We ran r²SCAN+rVV10 on trigonal GeBiGa3Te7 (space group P3m1) (remark: doubtful: it includes the strain energy of another functional's geometry) and found that its formation energy per atom is -0.16 eV atom⁻¹.
We ran DFT-PBEsol on monoclinic ordered W0.25Mo0.75 (space group P2/m) (under uniaxial strain of +3% in the [100] direction) and found that its cell parameter a is 2.794 angstrom, its b-axis lattice constant is 4.395 angstrom, its lattice parameter c is 5.154 angstrom, its ρ_calc is 12.58 g cm⁻³, its mean nearest-neighbour (NN) spacing is 2.699 angstrom and its d_min(Mo–first shell) is 2.698 angstrom.
When HfSnGeSi3N8 (space group Pm) (at 3 GPa) is calculated with WC (remark: doubtful), the hole eff. mass (directional harmonic avg.) is 1.503 m0.
We ran rigid-ion Morse (force field) on Ba2SrTi3O9 (space group Cmmm) (+3% biaxial strain in the (001) plane) and found that its volume per atom is 12.9 Å³ per atom.
When tetragonal ordered CdSe0.5Te0.5 (space group P4/nmm) (starting from the P4/nmm structure) is calculated with TPSS, the electronic DOS in a window of about ±0.2 eV centered on the Fermi energy is 0.275 states/eV per atom.
When tetragonal ordered GeSe0.25Te0.75 (space group P4/mmm) is calculated with LAK (remark: doubtful: it includes the strain energy of another functional's geometry), the formation energy per atom is 0.13 eV atom⁻¹.
When trigonal Mo2SSeTe2 (space group P3m1) is calculated with rev-vdW-DF2, the volume per atom is 22.2 Å³ per atom.
We ran DFT-PBEsol on tetragonal ThInTe (space group P4/nmm) and found that its elastic stiffness c33 is 91.45 GPa, its elastic stiffness c44 is 35.70 GPa, its Poisson's ratio from the Hill-averaged bulk and shear moduli is 0.294, its longitudinal sound speed in the polycrystalline material is 3.643 km/s, its speed of sound (shear waves, polycrystal) is 1.968 km/s and its Debye temperature Θ_D from the average sound velocity is 214.2 K.
We ran DFT-PBEsol on MnZn3 (space group Cmmm) (remark: not the ground state) and found that its volume per atom is 13.3 Å³ per atom. When MnZn3 (Pm-3m) is measured, the volume is 14.38 Å³/atom (diffraction).
When trigonal Ge2PtS4Se2 (space group P-3m1) is calculated with rev-vdW-DF2, the volume per atom is 20.3 Å³ per atom.
We ran DFT (LDA) on TiSiO4 (space group P2) (+3% biaxial strain in the (010) plane) (remark: doubtful) and found that its CBM effective mass is 6.00 m0.
We ran DFT-PBE on MgAg2 (space group Fd-3m) (remark: doubtful: the k-mesh, or the interpolation on it, may be too coarse) and found that its electronic DOS in a window of about ±0.4 eV centered on the Fermi energy is 0.407 states/eV per atom.